formula	symmetry	case	experiment	functional	result
Hg3CdSeTe3	Amm2, no. 38	neutral vacancy on the selenium sublattice (VSe), 32-atom simulation cell	-	HSEsol+SOC	calculated max. energy gap near EF 0.390 eV; calculated E_gap (HOMO-LUMO) 0.390 eV
Tl2Li3Br5	C2/m, no. 12	neutral vacancy on the bromine sublattice (VBr) (site 1 of 3), 30-atom simulation cell	-	DD-r2SCANH	calculated max. energy gap near EF 2.977 eV; calculated E_gap (HOMO-LUMO) 1.323 eV; total spin moment per cell 1 μB; maximum atom-resolved spin moment 0.036 μB
zircon-type VYO4	-	-	band gap 3.5 eV (host of activated phosphor)	OFR2	calculated max. energy gap near EF 2.985 eV; calculated E_gap (HOMO-LUMO) 2.985 eV
RbKLi2Se2	P4mm	neutral K-on-Rb antisite, 48-atom cell	-	TASK	calculated max. energy gap near EF 5.281 eV; calculated E_gap (HOMO-LUMO) 5.281 eV
AuO	I41/a, no. 88	-	-	DD-RSH-CAM	calculated max. energy gap near EF 1.414 eV; calculated E_gap (HOMO-LUMO) 1.414 eV
LaNa3Cl6	R-3, no. 148	neutral native sodium interstitial (Na_i), 30-atom simulation cell	-	HSE06	calculated max. energy gap near EF 5.785 eV; calculated E_gap (HOMO-LUMO) 0.000 eV; total spin moment per cell 1 μB; maximum atom-resolved spin moment 0.279 μB
chalcopyrite-type CuPN2	-	antimony on the phosphorus site (SbP), 1 of 10 replaced	-	HSE06	calculated max. energy gap near EF 2.911 eV; calculated E_gap (HOMO-LUMO) 2.911 eV
W2BiCuO8	P1, no. 1	-	band gap 1.8 eV (powder, UV-visible absorption)	CAM-B3LYP	calculated max. energy gap near EF 5.621 eV; calculated E_gap (HOMO-LUMO) 5.621 eV
Zn3S2Te	Imm2, no. 44	neutral vacancy on the zinc sublattice (VZn) (next to 2 S and 2 Te), 30-atom simulation cell	-	HSEsol	calculated max. energy gap near EF 1.600 eV; calculated E_gap (HOMO-LUMO) 1.600 eV
MnY2Se4	I41/amd, no. 141	-	-	HSEsol	calculated max. energy gap near EF 1.518 eV; calculated E_gap (HOMO-LUMO) 1.518 eV; maximum atom-resolved spin moment 4.560 μB
HgZn5Se3Te3	Cm	neutral Se-on-Te antisite (site 2 of 3), 36-atom cell	-	PBEsol	calculated max. energy gap near EF 0.443 eV; calculated E_gap (HOMO-LUMO) 0.443 eV
SiSSe	Cmmm, no. 65	antimony on the silicon site (SbSi), 1 of 8 replaced	-	r2SCAN+D3(BJ)	calculated max. energy gap near EF 0.707 eV; calculated E_gap (HOMO-LUMO) 0.169 eV